We ran DFT (r2SCAN) on Ir3B2 [Imma] (-1.5% uniaxial strain along [001]) and found that its lattice constant a is 2.856 Å, its lattice constant b is 5.737 Å, its lattice constant c is 14.30 Å, its density is 16.96 g/cm³, its mean distance to the nearest neighbour is 2.110 Å and its shortest distance from Ir to its first shell of neighbours is 2.060 Å. When In4Ga2P3As3 [P-4m2] is calculated with DFT (r2SCAN), the lattice constant a is 4.134 Å, the lattice constant c is 17.64 Å, the density is 5.047 g/cm³ and the mean distance to the nearest neighbour is 2.514 Å. We ran DFT (r2SCAN) on SnSi3C2Ge2 [Cm] (at a pressure of 1.5 GPa) and found that its lattice constant a is 11.25 Å, its lattice constant b is 3.159 Å, its lattice constant c is 7.200 Å, its density is 4.882 g/cm³, its mean distance to the nearest neighbour is 2.069 Å and its shortest distance from Ge to its first shell of neighbours is 2.341 Å. We ran DFT (r2SCAN) on Ta4MoRuC2N4 [Cm] (+1.5% biaxial strain parallel to (001)) and found that its lattice constant a is 10.38 Å and its lattice constant b is 5.900 Å. When Ba2BiTaO6 [C2/m] (-0.75% uniaxial strain along [001]) is calculated with hybrid DFT (HSE06), the lattice constant a is 10.42 Å, the lattice constant b is 6.057 Å, the lattice constant c is 6.047 Å, the density is 8.079 g/cm³, the mean distance to the nearest neighbour is 2.163 Å and the shortest distance from Ta to its first shell of neighbours is 1.991 Å. When rhombohedral Lu6MoO12 [R-3] (ε_[0001] = -2%, uniaxial) is calculated with DFT (r2SCAN), the lattice constant a is 9.666 Å, the lattice constant c is 8.954 Å, the density is 9.199 g/cm³, the mean distance to the nearest neighbour is 2.068 Å, the shortest distance from Mo to its first shell of neighbours is 1.931 Å and the longest distance from Mo to its first shell of neighbours is 1.931 Å. In the lab, unstrained Lu6MoO12 (R-3) shows a = 9.594, c = 9.127 Å (powder X-ray diffraction). We ran HSE06+D3 on C8H4N2S2 [P21/c] (at a pressure of 1.5 GPa) and found that its lattice constant a is 3.755 Å, its lattice constant b is 15.89 Å, its lattice constant c is 6.847 Å, its density is 1.829 g/cm³, its mean distance to the nearest neighbour is 1.261 Å and its shortest distance from H to its first shell of neighbours is 1.080 Å. When CaC2 [I4/mmm] (-3.6% biaxial strain parallel to (110)) is calculated with DFT (PBEsol), the lattice constant a is 3.781 Å, the lattice constant c is 6.117 Å, the density is 2.437 g/cm³, the mean distance to the nearest neighbour is 1.647 Å, the shortest distance from Ca to its first shell of neighbours is 2.431 Å and the longest distance from Ca to its first shell of neighbours is 2.809 Å. Experimentally, unstrained CaC2 (C11 tetragonal, I4/mmm) has a = 3.87, c = 6.37 Å. Experimentally, unstrained CaC2 (I4/mmm) has a density of 2.22 g/cm³ (specific gravity). We ran DFT (PBEsol) on Cu2GeS3 [Cm] and found that its lattice constant a is 6.509 Å, its lattice constant b is 11.13 Å, its lattice constant c is 6.392 Å, its density is 4.510 g/cm³, its mean distance to the nearest neighbour is 2.238 Å and its β of the conventional cell is 109.8 °. As measured, Cu2GeS3 (cubic, F-43m) has a density of 4.36 g/cm³ (X-ray density, X-ray diffraction). We ran DFT (PBEsol) on CoPt4 [I4/mmm] (+1.6% biaxial strain parallel to (001)) and found that its lattice constant a is 2.764 Å, its lattice constant c is 18.79 Å, its density is 19.41 g/cm³, its mean distance to the nearest neighbour is 2.665 Å, its shortest distance from Co to its first shell of neighbours is 2.599 Å and its longest distance from Co to its first shell of neighbours is 2.764 Å. When Sn2Zn2TeSSe2 [P3m1] is calculated with r²SCAN+rVV10, the lattice constant a is 3.999 Å, the lattice constant c is 15.98 Å, the density is 5.147 g/cm³, the mean distance to the nearest neighbour is 2.568 Å, the shortest distance from Se to its first shell of neighbours is 2.724 Å and the longest distance from Se to its first shell of neighbours is 2.730 Å. When Pt2NiZn [Pmmm] (ferromagnetically ordered) is calculated with DFT (r2SCAN), the lattice constant a is 2.800 Å, the lattice constant b is 3.531 Å, the lattice constant c is 5.552 Å, the density is 15.55 g/cm³ and the mean distance to the nearest neighbour is 2.640 Å. When AgGaP2Se6 [P-31c] is calculated with HSE06+D3, the lattice constant a is 6.369 Å, the lattice constant c is 13.65 Å, the density is 4.940 g/cm³ and the mean distance to the nearest neighbour is 2.300 Å. Measurements on it find a = 6.375, c = 13.32 Å (diffraction). Measurements on AgGaP2Se6 (β, trigonal) find a density of 5.05 g/cm³ (calculated from lattice parameters, X-ray density). We ran DFT (r2SCAN) on MgPtNiIn [F-43m] (-1% uniaxial strain along [111]) and found that its lattice constant a is 6.292 Å, its density is 10.48 g/cm³, its mean distance to the nearest neighbour is 2.696 Å, its shortest distance from Mg to its first shell of neighbours is 2.691 Å, its longest distance from Mg to its first shell of neighbours is 2.736 Å and its mean transverse strain is 0.269 %. We ran hybrid DFT (HSE06) on Zn3Al2S5Se [R3] (+1% biaxial strain parallel to (0001)) and found that its lattice constant a is 6.740 Å, its lattice constant c is 18.30 Å, its density is 3.385 g/cm³, its mean distance to the nearest neighbour is 2.304 Å, its shortest distance from Se to its first shell of neighbours is 2.387 Å and its longest distance from Se to its first shell of neighbours is 2.387 Å. We ran DFT (r2SCAN) on pyrochlore Lu2Pt2O7 (-1.2% biaxial strain parallel to (111)) and found that its lattice constant a is 10.06 Å, its density is 11.12 g/cm³, its mean distance to the nearest neighbour is 2.053 Å, its shortest distance from O to its first shell of neighbours is 2.005 Å, its longest distance from O to its first shell of neighbours is 2.195 Å and its strain normal to the (111) plane is 0.973 %. We ran r²SCAN+D3(BJ) on Se [C2/m] (remark: doubtful) and found that its lattice constant a is 5.235 Å and its lattice constant c is 4.069 Å. We ran HSE06+D3 on WSe2 [P-6m2] and found that its lattice constant a is 3.266 Å, its lattice constant c is 7.149 Å, its density is 8.595 g/cm³, its mean distance to the nearest neighbour is 2.515 Å, its shortest distance from Se to its first shell of neighbours is 2.515 Å and its longest distance from Se to its first shell of neighbours is 2.515 Å. Measurements on WSe2 (hexagonal, P63/mmc) find a density of 9 g/cm³. When C2HgN2Se2 [P21/c] is calculated with r²SCAN+D3(BJ), the lattice constant a is 6.115 Å, the lattice constant b is 4.223 Å, the lattice constant c is 11.53 Å, the density is 4.584 g/cm³, the mean distance to the nearest neighbour is 1.541 Å and the β of the conventional cell is 91.97 °. When hcp Ar [P63/mmc] is calculated with HSE06+D3, the lattice constant a is 3.916 Å, the lattice constant c is 6.397 Å, the density is 1.562 g/cm³, the mean distance to the nearest neighbour is 3.916 Å and the shortest distance from Ar to another atom is 3.916 Å. Experiment gives Ar (P63/mmc) a = 3.76, c = 6.141 Å (β (hcp, Mg type)). Experiment gives Ar (fcc, Fm-3m) a density of 1.771 g/cm³ (0 K). When TiMo3S6Te2 [P3m1] (-0.8% biaxial strain in the (0001) plane) is calculated with r²SCAN+D3(BJ), the lattice constant a is 3.270 Å, the lattice constant c is 25.27 Å, the density is 5.556 g/cm³, the mean distance to the nearest neighbour is 2.460 Å, the shortest distance from Te to its first shell of neighbours is 2.699 Å and the longest distance from Te to its first shell of neighbours is 2.704 Å. We ran DFT (PBEsol) on CsNa2AgO2 [I4/mmm] and found that its lattice constant a is 4.748 Å, its lattice constant c is 10.00 Å, its density is 4.694 g/cm³ and its mean distance to the nearest neighbour is 2.310 Å. When Ag2Bi2ZrO4Se2 [I4/mmm] (-0.75% biaxial strain in the (001) plane) is calculated with DFT (r2SCAN), the lattice constant a is 3.804 Å, the lattice constant c is 25.06 Å, the density is 8.673 g/cm³, the mean distance to the nearest neighbour is 2.446 Å, the shortest distance from O to its first shell of neighbours is 2.271 Å and the longest distance from O to its first shell of neighbours is 2.689 Å. When C16H8N2 [P-1] (at 1 GPa) is calculated with HSE06+D3, the lattice constant a is 3.719 Å, the lattice constant b is 8.174 Å, the lattice constant c is 8.905 Å, the density is 1.494 g/cm³, the mean distance to the nearest neighbour is 1.167 Å and the shortest distance from N to its first shell of neighbours is 1.156 Å. In the lab, C16H8N2 (P-1) shows a = 3.798, b = 8.391, c = 9.099 Å (103 K, X-ray diffraction, on the paper's own axes).